First-principles data

With GW (G₀W₀@PBEsol), we obtain for monoclinic Sr$_2$BaPbTe$_4$ in P2/m a theoretical E$_{gap}$ of 2.49 eV.
Calculations on tetragonal CaMgAu$_2$Sn in I$\bar{4}$m2 (in the unit cell of SrMgAu$_2$Sn) with HSE yield a theoretical E$_{gap}$ of 0.00 eV.
Experiment gives Ba2IrO4 (I4/mmm) a band gap of 0.11 eV (film, 295 K, optical absorption edge). Calculations on tetragonal Ba$_2$IrO$_4$ in I4/mmm (+1% biaxial strain parallel to (110)) with HSE yield a theoretical E$_{gap}$ of 0.00 eV.
With MS0, we obtain for rhombohedral SrCu$_2$Al in R$\bar{3}$m a theoretical E$_{gap}$ of 0.00 eV.